Calculated properties

[Stillinger-Weber (force field)] ZnCdSSe [Pm], +1% uniaxial strain along [010]: energy relative to the unstrained cell = 0.708 meV/atom, uniaxial stress, positive in tension = 0.954 GPa
[HSE06@PBE] Ge3SiO8 [P2], +3% uniaxial strain along [100]: calculated band gap = 3.8 eV
[r²SCAN] barium hafnium titanium oxide BaHfTi2O7 [Imma], P = 8 GPa: calculated band gap = 3.1 eV
[rVV10] h-BN [P63/mmc], +2.4% biaxial strain in the (0001) plane, other dimensions held: energy relative to the unstrained cell = 32.20 meV/atom, mean in-plane stress, positive in tension = 22.39 GPa
[GGA-PBE] orthorhombic zinc germanium dinitride, +2% biaxial strain parallel to (001), zero out-of-plane strain: mean distance to the nearest neighbour = 1.945 Å, shortest distance from Zn to its first shell of neighbours = 2.085 Å, longest distance from Zn to its first shell of neighbours = 2.116 Å
[PBE+D3] half-Heusler CdCuSb: formation energy = 0.0 eV per atom
[PET-OMAD-S (machine-learned potential)] GaS (gallium monosulfide), atomically thin sheet, uniaxially strained in-plane by +3%, normal to a shortest lattice vector (remark: without LO-TO splitting): highest zone-center phonon = 348 cm⁻¹
[MACE-MPA-0 (machine-learned potential)] Ni3Cu3Sn2 intermetallic [Amm2], +1.5% biaxial strain parallel to (001), zero out-of-plane strain: energy relative to the unstrained cell = 5.268 meV/atom, mean in-plane stress, positive in tension = 3.954 GPa
[GGA-PBE] manganese tin carbide Mn3SnC [P-4m2]: density of states within about 0.4 eV of the Fermi level = 0.943 states/eV per atom, largest spin moment on one atom = 2.061 μB; vs measured: Mn3SnC (cubic antiperovskite, Pm-3m): ordered moment 2.5 μB (for Mn, 6 K, neutron powder diffraction)
[TASK] scandium aluminum indium nitride Sc2AlIn3N6 [C2/m], applied [100]–[010] shear of +2.25%: calculated smallest direct gap = 3.389 eV
[PW91] LaScSi2O7 [C2] (remark: doubtful): hole mass (harmonic mean over directions) = 2.038 m_e
[SevenNet-0 (machine-learned potential)] niobium molybdenum oxide NbMoO5 [Amm2], uniaxially strained by -1.5% along [001], zero transverse strain: energy relative to the unstrained cell = 2.676 meV/atom, uniaxial stress, positive in tension = -4.077 GPa
[r²SCAN] rhombohedral barium metatitanate, under uniaxial strain of -1.5% in the [0001] direction: volume = 13 Å³ per atom; vs measured: unstrained BaTiO3 (R3m): volume 12.84 Å³/atom (diffraction)
[GGA-PBE] calcium titanium molybdenum oxide CaTiMoO6 [P312], under uniaxial strain of +1% in the [0001] direction: calculated smallest direct gap = 2.729 eV
[GGA-PBEsol] rutile germanium(IV) oxide [P42/mnm]: shear modulus (Hill average) = 133.4 GPa, Young's modulus (Hill average) = 335.4 GPa, elastic constant C11 = 295.9 GPa, elastic constant C12 = 172.0 GPa, elastic constant C13 = 166.8 GPa; vs measured: shear modulus 150.9 GPa (rutile, 293 K, Hill average of single-crystal elastic constants, ultrasonic pulse), Young's modulus 378 GPa (tetragonal), C11 337.2 GPa (rutile structure, 298 K), C12 188.2 GPa (rutile structure, 298 K), C13 187.4 GPa (rutile structure, 298 K)
[PBE+D3] barium calcium magnesium phosphide BaCaMg4P4 [P2/m], +3% biaxial strain parallel to (100), zero out-of-plane strain: calculated band gap = 1.4 eV